cubic strontium zirconate
functional: PBEsol
volume: 14 Å³/atom
measured: SrZrO3 (Pnma): volume = 13.79 Å³/atom (diffraction)

LiNaO4W in I-4
functional: WC
volume: 17 Å³/atom

Sn2GeS6 in R-3
functional: rev-vdW-DF2
volume: 22 Å³/atom

PbSn2Te4Zn in P4mm
functional: PET-OMAD-S (machine-learned potential)
volume: 30 Å³/atom

Hf4MnFe3 in P4/mmm
functional: r²SCAN
volume: 15 Å³/atom

Mn2Ta4VW in P4/mmm, +2% (001) biaxial strain
functional: PBEsol
volume: 15 Å³/atom

palladosilicide (palladium silicide)
functional: r²SCAN
volume: 14 Å³/atom
measured: volume = 13.94 Å³/atom (diffraction)

Cd5PbSe4Te2 in P3m1
functional: PBEsol
volume: 32 Å³/atom

HgSe2TeZn2 in Cm
functional: r²SCAN
volume: 27 Å³/atom

Cd2Hg4S3Se3 in P3m1
functional: HSE12s
volume: 27 Å³/atom

ordered SnS0.5Se1.5 in Cm, 46% unlike-species pairs, Cm ordering
functional: SevenNet-l3i5+D3(BJ) (machine-learned potential)
volume: 31 Å³/atom

CaSnBi2O8 in Imm2
functional: MACE-MPA-0+D3(BJ) (machine-learned potential)
volume: 14 Å³/atom

lead(II) oxide in Pnma
functional: LDA
remark: doubtful
volume: 18 Å³/atom
measured: PbO (P4/nmm): volume = 19.83 Å³/atom (295 K, diffraction)

LaNaO6Zr2 in R3, -1.5% strain applied along the [1-100] axis
functional: HSE06
volume: 13 Å³/atom

Fe3Zn in R-3m, NSP calculation
functional: r²SCAN
volume: 11 Å³/atom

B6NP5 in Pmm2, -3% (001) biaxial strain
functional: GFN1-xTB (tight binding)
volume: 10 Å³/atom

CuAl2-type AgIn2
functional: HSE06
volume: 23 Å³/atom
measured: volume = 22.17 Å³/atom (diffraction)

CaCl4Pd in I4/mcm
functional: optPBE-vdW
volume: 24 Å³/atom

C6Mo2Si3V in P3m1, +3% strain applied along the [1-100] axis
functional: mBEEF
volume: 11 Å³/atom

CaF6Sn in Fm-3m
functional: PET-OMat-S (machine-learned potential)
volume: 19 Å³/atom

FO4SeTl3 in I4/mcm
functional: CHGNet 0.3.0 (machine-learned potential)
volume: 20 Å³/atom

ordered K0.5Li0.5NbS3 in R3, +2% (10-10) biaxial strain
functional: MACE-MPA-0 (machine-learned potential)
volume: 27 Å³/atom

CoSi2Ta5 in P-4m2
functional: HSE06
volume: 16 Å³/atom

Au5PdZn4 in Cmmm
functional: PBEsol
volume: 15 Å³/atom

GeMn2 in P63/mmc, NSP calculation
functional: PBEsol
volume: 12 Å³/atom

PtS6Se2Zr3 in R-3m, -1.6% strain applied along the [0001] axis
functional: PBEsol
volume: 22 Å³/atom

CdPb4S2Se3 in R3m, under 8 GPa
functional: PET-MAD-S 1.6 (machine-learned potential)
volume: 24 Å³/atom

MnCo2Pt5Ni2 in P2/m
functional: HSE06
remark: doubtful: the cell isn't fully relaxed
volume: 14 Å³/atom

MoNbSe4 in Amm2
functional: GFN1-xTB (tight binding)
remark: doubtful: it relaxed to a cell whose proportions differ from the given one's by over 8%
volume: 19 Å³/atom

PdSi4Zr4 in C2/m
functional: PBEsol
volume: 17 Å³/atom

B4NP2As in Pmm2
functional: HSE06
volume: 11 Å³/atom

PbSn2Ti3Zr3 in P-62m
functional: HISS+SOC
volume: 21 Å³/atom